Computed values

As₂CaMg₂ in No. 164 by G0W0 from r²SCAN => least direct gap by G0W0 from r2SCAN 2.86 eV, excess of the least direct gap over the band gap by G0W0 from r2SCAN 0.38 eV
orthorhombic lithium indium sulfide, start: r²SCAN by G0W0 from r²SCAN => least direct gap by G0W0 from r2SCAN 3.89 eV, excess of the least direct gap over the band gap by G0W0 from r2SCAN 0.00 eV [measured: band gap = 3.57 eV (orthorhombic, direct)]
LiInSe₂ (LISe) in No. 166 by G0W0 from r²SCAN => least direct gap by G0W0 from r2SCAN 2.24 eV, excess of the least direct gap over the band gap by G0W0 from r2SCAN 0.27 eV [measured: LiInSe2 (orthorhombic, Pna21): band gap = 2.86 eV (direct)]
BeP2O6 in P43212 by G0W0 from r²SCAN => least direct gap by G0W0 from r2SCAN 9.87 eV, excess of the least direct gap over the band gap by G0W0 from r2SCAN 0.00 eV
Bi₂SrTe₄ in No. 166, start: r²SCAN by G0W0 from r²SCAN => least direct gap by G0W0 from r2SCAN 1.42 eV, excess of the least direct gap over the band gap by G0W0 from r2SCAN 0.00 eV
CHA-type silicon dioxide, start: r²SCAN by G0W0 from r²SCAN => least direct gap by G0W0 from r2SCAN 10.11 eV, excess of the least direct gap over the band gap by G0W0 from r2SCAN 0.00 eV [measured: SiO2 (P42/mnm): optical gap = 8.75 eV (single crystal, 290 K, optical absorption threshold)]
TiSnF8 in P4/mmm, start: r²SCAN by G0W0 from r²SCAN => least direct gap by G0W0 from r2SCAN 6.90 eV, excess of the least direct gap over the band gap by G0W0 from r2SCAN 0.12 eV
Br₅Cs₂NbS in No. 107 by G0W0 from r²SCAN => least direct gap by G0W0 from r2SCAN 3.49 eV, excess of the least direct gap over the band gap by G0W0 from r2SCAN 0.07 eV
pyrite-type magnesium ditelluride, start: r²SCAN by G0W0 from r²SCAN => least direct gap by G0W0 from r2SCAN 2.23 eV, excess of the least direct gap over the band gap by G0W0 from r2SCAN 0.02 eV
half-Heusler RhSnTa, start: r²SCAN by G0W0 from r²SCAN => least direct gap by G0W0 from r2SCAN 1.88 eV, excess of the least direct gap over the band gap by G0W0 from r2SCAN 0.47 eV
BaSb₂O₆ (barium antimonate) in No. 162, start: r²SCAN by G0W0 from r²SCAN => least direct gap by G0W0 from r2SCAN 5.79 eV, excess of the least direct gap over the band gap by G0W0 from r2SCAN 0.12 eV
HfS₂Se₂Zr in No. 156 by G0W0 from r²SCAN => least direct gap by G0W0 from r2SCAN 2.32 eV, excess of the least direct gap over the band gap by G0W0 from r2SCAN 0.68 eV